First-principles data

Br1 I5 K1 Na2 Y1 in P1 | HSE (remark: without LO-TO splitting) | top zone-centre optical mode: 178 cm-1
Cu1 Pd2 V1 in P4/mmm | vdW-DF3-opt2 | volume per atom: 13.6 Å³ per atom
Ge1 Se2 in I-42d, -1.5% biaxial strain in the (110) plane | r²SCAN | elastic strain energy: 1.559 meV atom⁻¹ | half-trace of the in-plane stress tensor (compression negative): -0.594 GPa
In2SnBi2 in C2/m | GGA-PBEsol (remark: without LO-TO splitting) | top zone-centre optical mode: 111 cm-1
Br4 Fr5 H1 in I4/m | HSE | calculated minimum vertical band gap: 3.822 eV
Na2AgCl3 in Immm | HISS+SOC | calculated electronic band gap: 4.69 eV
OsPt4 in I4/m | HSE | bulk modulus B: 315 GPa
L12 TaRh3 in Pm-3m, +6.75% shear strain between [110] and [001] | r²SCAN | average nearest-neighbor distance ⟨d_NN⟩: 2.667 Å | shortest Ta–neighbor distance in the first coordination shell: 2.667 Å | maximum first-shell bond length around tantalum: 2.798 Å
Cu3 Pt1 in R-3m | GGA-PBEsol | E_form: -0.05 eV atom⁻¹; vs lab value: Cu3 Pt1 (Pm-3m): formation enthalpy = -43.2 kJ/mol
Al1 Pt1 Zn2 in P6_3/mmc | GGA-PBEsol | DOS within ~0.2 eV of E_F: 0.220 states/eV per atom | polycrystalline shear modulus in the Voigt-Reuss-Hill approximation: 47.97 GPa | modulus of elasticity (Hill average): 128.8 GPa | elastic stiffness coefficient c11: 224.3 GPa | elastic stiffness coefficient c12: 118.3 GPa | elastic stiffness coefficient c13: 91.38 GPa
Mo2 Pd1 Ti3 in P4/mmm | PET-MAD-S 1.6 (machine-learned potential) | bulk modulus B: 155 GPa
C1 N2 O2 Y2 in P-3m1, +2.25% shear strain between [11-20] and [1-100] | r2SCAN0 | calculated minimum vertical band gap: 6.092 eV